DFT results

As$_{2}$CoAlO$_{6}$ (space group Pmm2); rev-vdW-DF2 (remark: doubtful); orientationally averaged effective hole mass (harmonic average): 1.482 m_0
InCaLiF$_{6}$ (space group P$\bar{3}$1c); PBE; electron effective mass m*: 0.68 m_0
zinc-blende AlP; PBE+D3; ε(0): 10.3 [experimental value: static permittivity 9.8 (compilation)]
NiTi$_{2}$HfSi$_{4}$ (space group Pm), under biaxial strain of -3% in the (010) plane; PBEsol; volume per atom: 14.0 Å³ per atom
GeSi$_{5}$ (space group P3m1), at 2 gigapascals; PET-OMAD-S (machine-learned potential) (remark: without LO-TO splitting); highest optical phonon frequency at Γ: 507 cm⁻¹
K3Mo2OBr10 (space group I4/mmm); PBE (remark: doubtful); DOS near E$_{F}$ (about ±0.4 eV): 0.278 states/eV per atom; spin polarisation in the vicinity of the Fermi level: 85.88 %
AlGa$_{5}$N$_{6}$ (space group Cm), under biaxial strain of -2.4% in the (001) plane; PBEsol; volume per atom: 10.9 Å³ per atom
orthorhombic RuB$_{2}$, under biaxial strain of +0.8% in the (001) plane; r2SCAN; volume per atom: 9.1 Å³ per atom [experimental value: unstrained RuB2 (Pmmn): volume 8.97 Å³/atom (diffraction)]
ZnCd$_{2}$Te$_{3}$ (space group Cm), +1% [001] uniaxial strain; mBJ; orientationally averaged effective hole mass (harmonic average): 0.323 m_0
HgMnSSe (space group R3m); PET-OMat-S (machine-learned potential) (remark: not the ground state); bulk modulus K: 48 GPa
Al$_{2}$In$_{2}$PAs$_{3}$ (space group Cm), -0.8% [010] uniaxial strain; PET-OMAD-S (machine-learned potential); E$_{strained}$ − E$_{unstrained}$: 0.407 meV/atom; stress along the uniaxial loading direction (positive for tension): -0.662 GPa
HfTi3O8 (space group Cm), at 10 GPa; PBE; lattice parameter a: 12.40 Å; b-axis lattice constant: 3.794 Å; unit-cell edge length c: 8.571 Å; volumetric mass density: 5.159 g/cc; ⟨d$_{NN}$⟩: 1.842 Å; distance from hafnium to the closest atom in its first coordination shell: 1.903 Å
TiBaO$_{3}$ (space group Amm2), (001) plane strained biaxially by +3%, remaining dimensions unchanged; mBJ; calculated E$_{gap}$: 3.00 eV [experimental value: TiBaO3 (P4mm): band gap 3.3 eV (n-type)]
ordered SnS$_{1.5}$Se$_{0.5}$ (space group P2$_{1}$/m); PBE+D3(BJ); formation energy from the elements: -0.51 eV atom⁻¹
PbBr$_{2}$ (space group P4$_{2}$/mnm), under biaxial strain of +1% in the (001) plane; PBEsol; electron effective mass m*: 0.30 m_0
GaFe$_{2}$InO$_{6}$ (space group P$\bar{3}$m1), FM spin arrangement; PBEsol; formation energy from the elements: -1.46 eV atom⁻¹
CuGe$_{4}$Se$_{3}$Te$_{2}$ (space group R3m); PET-OMAD-S (machine-learned potential); volume per atom: 21.8 Å³ per atom
Cd$_{3}$Mg$_{2}$S$_{4}$Te (space group I$\bar{4}$m2); PET-OMat-S (machine-learned potential); bulk modulus K: 49 GPa
Cd$_{2}$Au$_{3}$ (space group C2/m), +0.5% [010] uniaxial strain; PBEsol; DOS near E$_{F}$ (about ±0.2 eV): 0.269 states/eV per atom; E$_{strained}$ − E$_{unstrained}$: -0.001 meV/atom; stress along the uniaxial loading direction (positive for tension): 0.185 GPa
GeBi$_{2}$Se$_{2}$Te$_{2}$, sheet; PBEsol; ⟨d$_{NN}$⟩: 2.894 Å; vertical distance between the top and bottom atoms: 10.90 Å; lattice parameter a: 4.141 Å; ⟨d$_{NN}$⟩ (Bi site, 6-fold coordination): 3.072 Å
Al$_{2}$Sc$_{3}$YN$_{6}$ (space group C2), under biaxial strain of +2% in the (001) plane; r2SCAN; volume per atom: 11.4 Å³ per atom
SnPdCuAg (space group R3m), at 3 gigapascals; PET-OMAD-S (machine-learned potential); volume per atom: 15.5 Å³ per atom
PdSmCd (space group P$\bar{6}$2m); LDA (VWN); DOS near E$_{F}$ (about ±0.2 eV): 5.066 states/eV per atom; spin polarisation in the vicinity of the Fermi level: 92.21 %; maximum site-projected spin moment: 5.609 μB
ordered Ge$_{1.5}$Si$_{1.5}$N$_{4}$ (space group P$\bar{6}$); MACE-MPA-0 (machine-learned potential); volume per atom: 11.6 Å³ per atom